According to DFT (LDA), Ca₂SrPBi in No. 123 has a VRH shear modulus G of 24.65 GPa, a polycrystalline Young's modulus (Hill) of 61.99 GPa, an elastic modulus C11 of 88.40 GPa, an elastic modulus C12 of 31.88 GPa, an elastic modulus C13 of 12.95 GPa and an elastic modulus C33 of 91.60 GPa. At the PBE+D3(BJ) level, Cd₂SeTe in No. 160 (+2% biaxial strain in the (0001) plane) shows an energy relative to the unstrained structure of 5.630 meV atom⁻¹ and a mean biaxial stress (tension positive) of 1.379 GPa. According to DFT-r2SCAN, SnPt₂Si in No. 31 (-2% biaxial strain in the (001) plane) has an a of 3.529 angstrom, a b-axis length of 6.163 angstrom, a length of lattice vector c of 6.235 angstrom, a mass density of 13.15 g/cm3, an average distance from each atom to its closest neighbor of 2.540 angstrom and a min. Pt–1NN distance of 2.454 angstrom. At the EAM (force field) level, Mo₂Ti in No. 69 (-1% uniaxial strain along [010]) shows an energy relative to the unstrained structure of 1.304 meV atom⁻¹ and a σ_uniaxial (tensile > 0) of -2.577 GPa. At the PW91 level, W₄ZrHf in No. 216 (+4.5% biaxial strain in the (001) plane) shows a DOS within ~0.2 eV of E_F of 0.489 states/eV per atom. According to DFT (LDA), vacancy-ordered double perovskite Cs2SnCl6 in Fm-3m (remark: without LO-TO splitting) has an ω_max(Γ) of 300 1/cm. In the lab, it shows a highest zone-centre phonon of 308 cm⁻¹ (vacancy-ordered double perovskite, powder, Raman spectroscopy). At the DFT-PBE level, Tb2Mn11Fe6 in R-3m shows an a of 8.195 angstrom and a length of lattice vector c of 12.47 angstrom. At the SevenNet-0 (machine-learned potential) level, W₂TaTi in No. 123 shows a bulk modulus of 210 GPa.